compound	symmetry	system	method	remark	result	experiment
K4CuAgP2	C2/m	under biaxial strain of +0.5% in the (100) plane	PBEsol	-	hole effective mass m_h* harmonically averaged over directions 1.837 m_e; strain-induced change in total energy 0.116 meV/atom; average in-plane stress (tensile positive) 0.205 GPa	-
sylvite (potassium chloride)	-	-	PBEsol	without LO-TO splitting	maximum zone-center phonon frequency (no LO-TO splitting) 138 cm^-1	highest zone-centre phonon 145.4 cm⁻¹
In2PAs	R3m	-	MACE-MPA-0 (machine-learned potential)	-	average volume per atom 28.1 Å3/atom	-
CdSnO2	P4/nmm	at 0.5 gigapascals	PBE+D3(BJ)	-	average volume per atom 16.0 Å3/atom	-
HfTi2N3	P-3m1	-	LDA (VWN)	-	density of electronic states g(E) within roughly 0.2 eV on either side of the Fermi level 0.363 states/eV per atom	-
SnGe2SiO8	Pmmm	-	PBE	-	E_f -1.72 eV per atom	-
ScGaAl2N4	Pm	+1.6% biaxial (001) strain at constant perpendicular cell length	mBJ	-	electron band mass 0.36 m_e	-
CdSnSeTe	P3m1	-	PET-OMat-S (machine-learned potential)	without LO-TO splitting	maximum zone-center phonon frequency (no LO-TO splitting) 142 cm^-1	-
cubic germanium monotelluride	-	-	PET-OMAD-S (machine-learned potential)	-	E_f -0.10 eV per atom	GeTe (R3m): formation enthalpy -33.4 kJ/mol (298 K)
PtPd3Si4	Pm	under biaxial strain of +2.4% in the (010) plane	AM05	-	density of electronic states g(E) within roughly 0.2 eV on either side of the Fermi level 0.280 states/eV per atom	-
InAl2N3	P3m1	under biaxial strain of -3% in the (0001) plane	PET-OMat-S (machine-learned potential)	-	average volume per atom 11.8 Å3/atom	-
In2Ga3AlSb6	Cm	-	revPBE	doubtful: it includes the strain energy of another functional's geometry	E_f -0.16 eV per atom	-
GeSiO4	P21	-	PBE0@PBE	-	calculated VBM–CBM gap 6.88 eV	-
In2GaAlO6	P-6m2	under biaxial strain of +1.2% in the (0001) plane	PBEsol	-	strain-induced change in total energy 3.031 meV/atom; average in-plane stress (tensile positive) 3.591 GPa	-
GaAlAs2	Cm	-1.6% [100] uniaxial strain	MACE-MPA-0+D3(BJ) (machine-learned potential)	-	strain-induced change in total energy 2.157 meV/atom; longitudinal stress in uniaxial tension (+) or compression (−) -1.883 GPa	-
CdZnSSe	P3m1	under biaxial strain of -2.4% in the (0001) plane	PBE	-	average volume per atom 24.1 Å3/atom	-